YPd2Si2 (I4/mmm): theory against experiment

Lattice constant a. In the lab it is 4.128 Å (powder, X-ray diffraction). Calculations give 4.131 Å with DFT-r2SCAN, 4.094 Å with DFT-PBEsol and 4.149 Å with DFT-PBE.

Superconducting temperature. In the lab it is 0.46 K. Calculations give 0.22 K with r2SCAN, by McMillan's formula, 0.22 K with r2SCAN, by Allen and Dynes formula, 0.19 K with DFT-r2SCAN, 0.2 K with isotropic Eliashberg theory in r2SCAN and 0.3 K with anisotropic Eliashberg theory in r2SCAN.

Lattice constant c. Measurements give 9.857 Å (powder, X-ray diffraction). Calculations give 9.995 Å with DFT-PBE, 9.916 Å with DFT-PBEsol and 9.941 Å with DFT-r2SCAN.